Computed values

At the r2SCAN level, wolframite-type zinc tungstate shows a calculated direct band gap of 3.34 eV.
According to HSE06, wolframite-type gallium tantalate has a calculated direct band gap of 5.41 eV, a calculated fundamental gap including spin–orbit effects of 5.20 eV, a density of 8.22 g/cc and a signed distance to the hull of all other phases (positive above) of 9 meV/atom. As measured, GaTaO4 (P2/c) has a band gap of 4.61 eV (powder, diffuse reflectance).
At the HSE06+D3 level, Ga2TeSe2 (space group I41md) shows a calculated direct band gap of 2.63 eV, a calculated fundamental gap including spin–orbit effects of 2.22 eV, a density of 5.21 g/cc and a signed distance to the hull of all other phases (positive above) of 5 meV/atom.
According to HSE06, CaYScO<sub>4</sub> (calcium yttrium scandium oxide) (space group No. 62) has a calculated direct band gap of 5.21 eV, a calculated fundamental gap including spin–orbit effects of 5.21 eV, a density of 4.48 g/cc and a signed distance to the hull of all other phases (positive above) of 35 meV/atom.
At the HSEsol level, SrCaYBiO6 (space group P-1) shows a calculated direct band gap of 4.35 eV, a calculated fundamental gap including spin–orbit effects of 4.16 eV, a density of 6.24 g/cc and a signed distance to the hull of all other phases (positive above) of 3 meV/atom.
According to HSE06, Ga<sub>2</sub>AlN<sub>3</sub> (gallium aluminum nitride) (space group No. 44) has a calculated direct band gap of 3.75 eV and a calculated fundamental gap including spin–orbit effects of 3.74 eV. In experiments on Ga2AlN3 (alloy, P63mc), the band gap is 4.09 eV (film, photoluminescence peak).
According to HSE06, chalcopyrite copper indium sulfide has a calculated direct band gap of 1.20 eV and a calculated fundamental gap including spin–orbit effects of 1.18 eV. In the lab, CuInS2 (I-42d) shows a band gap of 1.53 eV (bulk) and a band gap of 1.53 eV (chalcopyrite, single crystal, 300 K, spectroscopic ellipsometry).
According to HSE06, Al<sub>3</sub>AsTe<sub>3</sub> (space group No. 8) has a calculated direct band gap of 1.31 eV and a calculated fundamental gap including spin–orbit effects of 1.14 eV.
According to HSE06, SrAu2SnSe4 (space group I222) has a calculated direct band gap of 2.13 eV, a calculated fundamental gap including spin–orbit effects of 1.86 eV, a density of 6.42 g/cc and a signed distance to the hull of all other phases (positive above) of -5 meV/atom.
According to HSE06, TmSbO<sub>4</sub> (space group No. 2) (remark: 4f levels left out) has a calculated direct band gap of 4.40 eV.
According to r2SCAN, kesterite copper zinc silicon sulfide has a calculated direct band gap of 2.06 eV. Experimentally, Cu2ZnSiS4 (wurtz-stannite, Pmn21) has a smallest direct gap of 3.32 eV (300 K).
According to HSE06, α-MnMoO4-type CrVO4 (space group C2/m) has a calculated direct band gap of 3.86 eV, a density of 3.95 g/cc and a signed distance to the hull of all other phases (positive above) of 22 meV/atom.
At the HSE06 level, HfSi<sub>2</sub>O<sub>6</sub> (space group No. 15) shows a calculated direct band gap of 7.52 eV and a calculated fundamental gap including spin–orbit effects of 7.43 eV.
According to HSE06, Ba<sub>2</sub>Mg<sub>2</sub>P<sub>3</sub> (barium magnesium phosphide) (space group No. 12) has a calculated direct band gap of 0.97 eV.
According to HSE06, SrMg<sub>2</sub>O<sub>3</sub> (strontium magnesium oxide) (space group No. 164) has a calculated direct band gap of 5.21 eV.
According to HSE06, zinc-blende aluminum phosphide has a calculated direct band gap of 4.16 eV. In experiments on it, the smallest direct gap is 3.6 eV (298 K, at zone centre).
At the r2SCANh level, HfV<sub>3</sub>O<sub>9</sub> (hafnium vanadium oxide) (space group No. 9) shows a calculated direct band gap of 1.56 eV, a density of 3.63 g/cc and a signed distance to the hull of all other phases (positive above) of 50 meV/atom.
At the HSE06 level, scandium oxide (space group No. 167) shows a calculated direct band gap of 6.18 eV. In experiments on Sc2O3 (Ia-3), the band gap is 6.3 eV.
According to HSE06, ordered Hf<sub>0.5</sub>Zr<sub>0.5</sub>O<sub>2</sub> (space group No. 115) has a calculated direct band gap of 6.04 eV and a calculated fundamental gap including spin–orbit effects of 5.96 eV.
At the HSE06+D3 level, Hg4CdSe5 (space group I-4m2) shows a calculated direct band gap of 0.18 eV, a calculated fundamental gap including spin–orbit effects of 0.05 eV, a density of 7.75 g/cc and a signed distance to the hull of all other phases (positive above) of 3 meV/atom.
According to HSE06, Ag<sub>18</sub>Bi<sub>5</sub>TaSe<sub>18</sub> (silver bismuth tantalum selenide) (space group No. 1) has a calculated direct band gap of 0.72 eV.
At the HSE06 level, rubidium tellurite (space group No. 147) shows a calculated direct band gap of 5.00 eV, a calculated fundamental gap including spin–orbit effects of 4.83 eV, a density of 4.08 g/cc and a signed distance to the hull of all other phases (positive above) of -108 meV/atom.
At the HSE06 level, orthorhombic zinc monoantimonide (space group No. 61) shows a calculated direct band gap of 1.00 eV and a calculated fundamental gap including spin–orbit effects of 0.56 eV. Measurements on it find a band gap of 0.56 eV.
At the HSE06+D3 level, Cd2SeS (space group I-42d) shows a calculated direct band gap of 1.85 eV, a calculated fundamental gap including spin–orbit effects of 1.77 eV, a density of 5.35 g/cc and a signed distance to the hull of all other phases (positive above) of 3 meV/atom.
At the HSE06 level, vanadyl arsenate (space group No. 14) shows a calculated direct band gap of 3.99 eV and a calculated fundamental gap including spin–orbit effects of 3.98 eV.
At the HSE06 level, zinc-blende InP (space group F-43m) shows a calculated direct band gap of 1.42 eV and a calculated fundamental gap including spin–orbit effects of 1.38 eV. Experimentally, it has a band gap of 1.34 eV (298 K) and a band gap of 1.29 eV (zincblende, 300 K).
At the HSE06 level, Hf<sub>2</sub>TiO<sub>6</sub> (hafnium titanium oxide) (space group No. 60) shows a calculated direct band gap of 5.14 eV.
At the HSE06 level, SrZn<sub>2</sub>As<sub>2</sub> (strontium zinc arsenide) (space group No. 164) shows a calculated direct band gap of 1.14 eV and a calculated fundamental gap including spin–orbit effects of 1.03 eV.
At the HSE06 level, Cr<sub>2</sub>UO<sub>6</sub> (chromium uranium oxide) (space group No. 162) shows a calculated direct band gap of 2.75 eV and a calculated fundamental gap including spin–orbit effects of 2.59 eV.
According to HSE06, HgZnS2 (space group R3m) has a calculated direct band gap of 1.42 eV and a calculated fundamental gap including spin–orbit effects of 1.41 eV.
At the HSE06 level, KGe<sub>3</sub>AsP<sub>2</sub> (space group No. 26) shows a calculated direct band gap of 1.93 eV.
According to r2SCANh, ScNb(PO<sub>4</sub>)<sub>2</sub>(SO<sub>4</sub>) (space group No. 9) has a calculated direct band gap of 3.95 eV, a calculated fundamental gap including spin–orbit effects of 3.94 eV, a density of 2.86 g/cc and a signed distance to the hull of all other phases (positive above) of 31 meV/atom.